formula	space group	case	theory	volume per atom [A^3/atom]	experimental value
KIrS2 (potassium iridium sulfide)	P-3m1	-	SevenNet-0 (machine-learned potential)	21.2	-
PbZrSi2O7	C2	-	r2SCAN	13.1	-
ordered Hf0.5Zr0.5CuGa	P-6m2	+1% axial strain in the [0001] direction	HSE06	16.6	-
Cr-Fe compound Cr3Fe5	Cmmm	-	PET-OMat-S (machine-learned potential)	11.0	-
CrPt4Ni3	I4/mmm	-2.4% uniaxial strain along [001]	PBEsol	12.9	-
MgIn2O4 (magnesium indate)	Cmce	-	MS1	12.5	-
CrCo2PdN	P4/mmm	-	PET-OMat-S (machine-learned potential)	11.1	-
Mo-Pt compound MoPt5	P-62m	-	r2SCAN-L	15.6	-
Ni-W compound NiW3	Fm-3m	-	PBEsol	14.6	-
CoNi2Ge4 (cobalt nickel germanide)	C2/m	-	PBEsol	13.8	-
La-Co-Bi compound La4CoBi2	I4/mmm	-	PBEsol	30.9	-
WAlO4 (tungsten aluminum oxide)	Cmmm	biaxial ε∥ = +1.5%, (001) plane	PBEsol	10.1	unstrained WAlO4 (C2/m): volume = 9.78 Å³/atom (diffraction)
rutile VO2	P42/mnm	-	PBEsol+U	9.8	volume = 9.77 Å³/atom (diffraction)
Zr-In-Sn compound ZrInSn	Cmcm	-	PET-MAD-S 1.6 (machine-learned potential)	22.7	-
Ga2Al3O8	C2/m	-1.5% uniaxial strain along [100]	r2SCAN	9.7	-
MoW2Se3Te3	P3m1	-	r2SCAN+rVV10	23.3	-